First-principles data

* Ga2 La1 Pt2 Sr1 (P-3m1, no. 164): GGA-PBEsol calculated bandgap 0.00 eV
* As1 Cd1 Ga1 S1 (R3m, no. 160), under biaxial strain of -2% in the (0001) plane: HSE12 calculated bandgap 1.76 eV
* Hg1 Pb2 Se2 Te1 (P-3m1, no. 164): rSCAN calculated bandgap 0.21 eV
* Al1 C1 Ta3 (Cmcm, no. 63): OFR2 N(E) within ~0.2 eV of EF 0.362 states/eV per atom
* VCoSi (F-43m): AM05 elastic stiffness c44 119.9 GPa, isotropic Poisson ratio (VRH) 0.267, polycrystalline P-wave velocity 7.788 km/s, transverse elastic wave velocity in the polycrystal 4.390 km/s, ΘD (elastic) 621.8 K
* Al4 As1 P3 (Amm2, no. 38): GFN1-xTB (tight binding) bulk elastic modulus 70 GPa
* Co4 P4 S3 Se1 (R3, no. 146), under biaxial strain of +1.2% in the (10-10) plane: r²SCAN (remark: without LO-TO splitting) highest-frequency Γ mode without LO–TO splitting 468 cm^-1
* Cd4 Hg1 Te5 (R3m, no. 160), +1.5% shear, axes [11-20] and [0001]: HSE calculated lowest direct band-gap energy E_dir 0.973 eV, E_strain 0.324 meV per atom, shearing stress (τ) 0.196 GPa [experiment: unstrained Cd4 Hg1 Te5 (alloy, F-43m): band gap = 1.05 eV (300 K, optical transmission)]
* ScNbCo4 (F-43m): rMS-RPBEl ΔHf -0.16 eV atom⁻¹
* Ag2 H6 Li1 Rh1 (P-3m1, no. 164): DFT-LDA mh* (harmonic average over directions) 0.454 mₑ, VRH shear modulus G 6.94 GPa, Hill Young's modulus EH 19.80 GPa, elastic stiffness c11 87.88 GPa, elastic stiffness c12 82.47 GPa, elastic stiffness c13 11.57 GPa
* Ga1 Na1 S1 Te1 (Cc, no. 9): GGA-PBEsol calculated lowest direct band-gap energy E_dir 1.976 eV
* In2 Mn1 V1 (F-43m, no. 216): GGA-PBEsol (remark: doubtful: the cell is unstable against strain in DFT) elastic stiffness c11 60.79 GPa, elastic stiffness c12 100.3 GPa, elastic stiffness c44 -16.31 GPa
* Mo1 V2 W1 (Fm-3m, no. 225), under 3 GPa: GGA-PBEsol (remark: without LO-TO splitting) highest-frequency Γ mode without LO–TO splitting 301 cm^-1
* Hg1 Rh1 Zr2 (P4/mmm, no. 123): HSE (remark: doubtful: it relaxed to a cell whose proportions differ from the given one's by over 8%) lowest zone-centre optic mode frequency (negative when imaginary) 36.74 cm^-1
* Cs2CdS2 (Ibam): GGA-PBEsol (remark: doubtful) mh* (harmonic average over directions) 1.792 mₑ
* CdHfO3 (cadmium hafnate) (R-3, no. 148), under biaxial strain of +1.6% in the (10-10) plane: HSE calculated lowest direct band-gap energy E_dir 4.565 eV, E_strain 4.329 meV per atom, mean in-plane normal stress in the tension-positive convention 3.204 GPa
* F6 In1 Mo1 Zn1 (P312, no. 149): DFT-LDA magnetization M 0.33 Bohr magnetons per atom
* body-centered cubic gold: vdW-DF3-opt2 cell volume per atom 17.6 Å³/atom [experiment: Au (Fm-3m): volume = 16.96 Å³/atom (diffraction)]
* La2 P2 Pd1 Pt1 (P-6m2, no. 187), under biaxial strain of +2% in the (0001) plane: GGA-PBEsol lowest zone-centre optic mode frequency (negative when imaginary) 55.25 cm^-1
* Al1 Cu2 Ga1 S4 (I-4, no. 82): GGA-PBEsol ΔHf -0.73 eV atom⁻¹
* CaMnF6 (R-3), +1.5% biaxial strain in the (0001) plane: optB88-vdW+U+SOC magnetization M 0.37 Bohr magnetons per atom
* Ba2 O6 Sb1 V1 (Fm-3m, no. 225): r²SCAN ΔHf -2.57 eV atom⁻¹
* Cu2 Ge2 Mg1 Sr1 (P-3m1, no. 164): r²SCAN phonon-limited basal-plane resistivity at 300 K 16.73 μΩ cm, phonon-induced electrical resistivity in the c direction at 300 K 30.91 μΩ cm, λe-ph 0.385, electronic mean free path at T = 300 K 8.308 nm
* Au2 Cd1 Si1 Te4 (I-42m, no. 121): PBEsol+D3(BJ) ΔHf 0.01 eV atom⁻¹